Simulation summary

Calculations on hexagonal CdSe (ε_biax = +2.4% in the (0001) plane, all other strains zero) with GGA-PBE (remark: without LO-TO splitting) yield a highest-frequency Γ mode without LO–TO splitting of 164 1/cm.
With MACE-MPA-0 (machine-learned potential), we obtain for CuAgGeO3 (Pmm2) (remark: without LO-TO splitting) a highest-frequency Γ mode without LO–TO splitting of 703 1/cm.
With MACE-MPA-0 (machine-learned potential), we obtain for CdNiO₂ (R3̄m) (remark: without LO-TO splitting) a highest-frequency Γ mode without LO–TO splitting of 501 1/cm.
Calculations on Y2ZnZrO6 (P21/c) with MACE-MPA-0+D3(BJ) (machine-learned potential) (remark: without LO-TO splitting) yield a highest-frequency Γ mode without LO–TO splitting of 686 1/cm.
Calculations on SnSi₂Ge₃ (Imm2) (uniaxial strain ∥ [010]: -2%) with GFN1-xTB (tight binding) (remark: without LO-TO splitting) yield a highest-frequency Γ mode without LO–TO splitting of 361 1/cm.
With PET-OMat-S (machine-learned potential), we obtain for PdNi₃Pt₂Si₂ (Pm) (remark: without LO-TO splitting) a highest-frequency Γ mode without LO–TO splitting of 367 1/cm.
Calculations on La₅ScO₉ (P3m1) with SevenNet-l3i5 (machine-learned potential) (remark: without LO-TO splitting) yield a highest-frequency Γ mode without LO–TO splitting of 615 1/cm.
With GGA-PBEsol, we obtain for a free-standing 2D crystal of RuNiCl₆ (isotropic in-plane strain of +1%) (remark: without LO-TO splitting) a highest-frequency Γ mode without LO–TO splitting of 329 1/cm.
With r²SCAN, we obtain for Ga₃AlAs₄ (P3m1) (remark: without LO-TO splitting) a highest-frequency Γ mode without LO–TO splitting of 371 1/cm.
Calculations on CdMg₃SeTe₃ (Pmm2) with MACE-MPA-0 (machine-learned potential) (remark: without LO-TO splitting) yield a highest-frequency Γ mode without LO–TO splitting of 253 1/cm.
Calculations on a free-standing 2D crystal of GeSe with LDA (remark: without LO-TO splitting) yield a highest-frequency Γ mode without LO–TO splitting of 235 1/cm.
Calculations on YHg (Pm3̄m) with optB88-vdW (remark: without LO-TO splitting) yield a highest-frequency Γ mode without LO–TO splitting of 95 1/cm.
Calculations on TaNb₂C₃ (R32) (uniaxial strain ∥ [0001]: +3%) with PET-MAD-S 1.6 (machine-learned potential) (remark: without LO-TO splitting) yield a highest-frequency Γ mode without LO–TO splitting of 492 1/cm.
Calculations on AlB2-type VB₂ (P6/mmm) (uniaxial strain ∥ [11̄00]: +1.6%) with PET-OMat-S (machine-learned potential) (remark: without LO-TO splitting) yield a highest-frequency Γ mode without LO–TO splitting of 902 1/cm.
With r²SCAN, we obtain for B1 TiC (uniaxial strain ∥ [001]: +2%) (remark: without LO-TO splitting) a highest-frequency Γ mode without LO–TO splitting of 515 1/cm.
Measurements on MgCO3 (R-3c) find a highest zone-centre phonon of 1446 cm⁻¹ (single crystal, Raman). Calculations on magnesite (MgCO₃) (R3̄c) with r²SCAN (remark: without LO-TO splitting) yield a highest-frequency Γ mode without LO–TO splitting of 1458 1/cm.
With PET-OMAD-S (machine-learned potential), we obtain for Si₂GeSn (P3m1) (-2.25% [11̄00] uniaxial strain, lateral dimensions fixed) (remark: without LO-TO splitting) a highest-frequency Γ mode without LO–TO splitting of 453 1/cm.
Calculations on TaWTiN₃ (P6̄) with MACE-MPA-0 (machine-learned potential) (remark: without LO-TO splitting) yield a highest-frequency Γ mode without LO–TO splitting of 573 1/cm.
With Tersoff (force field), we obtain for GeSi7 (P-43m) (remark: without LO-TO splitting) a highest-frequency Γ mode without LO–TO splitting of 527 1/cm.
In experiments on TiO2 (rutile, P42/mnm), the highest zone-centre phonon is 826 cm⁻¹ (B2g, highest Raman-active mode). With GGA-PBEsol, we obtain for TiO2 (P3221) (remark: without LO-TO splitting) a highest-frequency Γ mode without LO–TO splitting of 975 1/cm.
Calculations on Y₂AuO₄ (I4/mmm) with WC (remark: without LO-TO splitting) yield a highest-frequency Γ mode without LO–TO splitting of 724 1/cm.
Calculations on CsNaF2 (R-3m) (+1.5% biaxial strain in the (0001) plane, other dimensions held) with GGA-PBE (remark: without LO-TO splitting) yield a highest-frequency Γ mode without LO–TO splitting of 246 1/cm.
With PET-MAD-S 1.6+D3(BJ) (machine-learned potential), we obtain for KNaGeF₆ (F4̄3m) ((001)-plane biaxial strain: -0.5%) (remark: without LO-TO splitting) a highest-frequency Γ mode without LO–TO splitting of 631 1/cm.
Calculations on BiRuO₃ (R3c) with GGA-PBE (remark: without LO-TO splitting) yield a highest-frequency Γ mode without LO–TO splitting of 520 1/cm.